Calculated properties

According to r2SCAN, GaHf7Ge15AsO48 [P1] has a cell volume per atom of 13.7 Å³ per atom.

According to r2SCAN, GaNi2Si2 [No. 123] has a cell volume per atom of 12.5 Å³ per atom.

According to r2SCAN+rVV10, ordered SnTe0.25S0.75 [No. 146] has a cell volume per atom of 28.7 Å³ per atom.

According to r2SCAN, N2NaNb [No. 122] has a cell volume per atom of 15.6 Å³ per atom.

At the r2SCAN+rVV10 level, NaRhSSe [No. 160] shows a cell volume per atom of 18.7 Å³ per atom.

According to HSE06+D3, BaBi2Mg2 [No. 166] has a cell volume per atom of 32.9 Å³ per atom. As measured, BaBi2Mg2 (P-3m1) has a volume of 33.63 Å³/atom (diffraction).

At the r2SCAN level, BaMg2O3 [No. 71] shows a cell volume per atom of 13.2 Å³ per atom.

According to r2SCAN+rVV10, BaGe(BO3)2 [R-3c] has a cell volume per atom of 11.6 Å³ per atom.

According to HSE06, GeN8RaSi5 [No. 8] has a cell volume per atom of 12.4 Å³ per atom.

At the r2SCAN+rVV10 level, ordered Mg0.5Cd0.5InI3 [No. 11] shows a cell volume per atom of 35.6 Å³ per atom.

According to r2SCAN+rVV10, Ba3La5Ga12 [R-3m] has a cell volume per atom of 28.3 Å³ per atom.

At the r2SCAN level, AuGe6P6 [No. 12] shows a cell volume per atom of 22.2 Å³ per atom.